Simulation summary

Calculations on LiMnAs2O7 (space group P1) with HSE06 yield a calculated least direct gap of 3.02 eV.

With r²SCAN, we obtain for intermetallic WNi<sub>4</sub>Ru (space group Cmmm) a permittivity at 633 nm (ε1) of -9.5 and a permittivity at 633 nm (ε2) of 32.

Calculations on the calcium palladium arsenide CaPdAs (space group I4<sub>1</sub>md) with r²SCAN yield a permittivity at 633 nm (ε1) of -0.04 and a permittivity at 633 nm (ε2) of 13.

Calculations on La2Ni4GaAs3 (space group P-4m2) with r²SCAN yield an elastic constant (C11) of 204 GPa, an elastic constant (C12) of 66.6 GPa, an elastic constant (C13) of 96.6 GPa, an elastic constant (C33) of 181 GPa, an elastic constant (C44) of 71.5 GPa and an elastic constant (C66) of 48.5 GPa.

Calculations on intermetallic NbMn<sub>4</sub>Fe (space group F-43m) with r²SCAN yield a quadrupole coupling size (Mn) of 18.4 MHz, a highest NQR line (Mn) of 5.26 MHz, a field gradient Vzz (Fe) of 2.07 ×10²¹ V/m² and a field gradient's asymmetry (Fe) of 0.00.

With r2SCAN shifted to the HSE06 gap, we obtain for AcAuAsH (space group P3m1) a calculated onset above band gap of 0.61 eV, an onset of direct absorption at 10 per μm of 1.41 eV, a direct absorption at 589 nm of 29 per μm and an efficiency of an ideal solar cell 0.5 μm thick by direct absorption of 6.9 %.

Calculations on the lithium silver selenide Li<sub>5</sub>AgSe<sub>3</sub> (space group C2/c) with HSE06 yield a calculated band gap of 2.8 eV.

With r²SCAN, we obtain for intermetallic Ti<sub>3</sub>CrNi<sub>12</sub> (space group P4/mmm) a nearest neighbours (Ti–Ni) of 2.50 Å, a nearest neighbours (Cr–Ni) of 2.51 Å and a nearest neighbours (Ni–Ni) of 2.51 Å.

Calculations on intermetallic La<sub>3</sub>Ru<sub>3</sub>Ga (space group Cmcm) with r²SCAN yield a resistivity times mean free path along worst axis of 33.7 ×10⁻¹⁶ Ω m².

Calculations on intermetallic Zr<sub>3</sub>RhPd<sub>2</sub>Zn<sub>3</sub> (space group P-62m) with r²SCAN yield a mean Bader charge (Zr) of 1.59 e, a mean Bader charge (Rh) of -1.10 e, a mean Bader charge (Pd) of -1.53 e and a mean Bader charge (Zn) of -0.21 e.

Calculations on the rubidium uranium plutonium sulfide Rb<sub>2</sub>UPuS<sub>4</sub> (space group P2/m) with HSE06 yield a calculated least direct gap of 0.64 eV.

Calculations on the 193Ir Mössbauer spectrum of Mg2Ir2Si3 (space group C2/m) with r²SCAN yield an isomer shift against Ir metal (Ir) of 0.69 mm/s.

With HSE06, we obtain for titanium(IV) telluride (space group P6<sub>3</sub>mc) a calculated band gap of 0.0 eV. Experimentally, TiTe2 (P-3m1) has a band gap of 0 eV (metallic, no gap).

Calculations on C32H30Si2 (space group P-1) with r2SCAN+rVV10 yield an energy above hull of 170 meV/atom, a cohesive energy of 5.10 eV/atom and a density of 1.26 g/cm³.

With r²SCAN, we obtain for intermetallic ScNiZn<sub>4</sub> (space group Pmma) a mean Bader charge (Sc) of 1.54 e, a mean Bader charge (Ni) of -0.75 e and a mean Bader charge (Zn) of -0.20 e.

Calculations on intermetallic La<sub>2</sub>Pd<sub>6</sub>Al (space group P-3m1) with r²SCAN yield a shear modulus of 39.2 GPa, a Young's modulus of 106 GPa, a Poisson ratio of 0.35, a density of 9.16 g/cm³, a hydrostatic bulk modulus of 115 GPa and a universal anisotropy index of 0.56.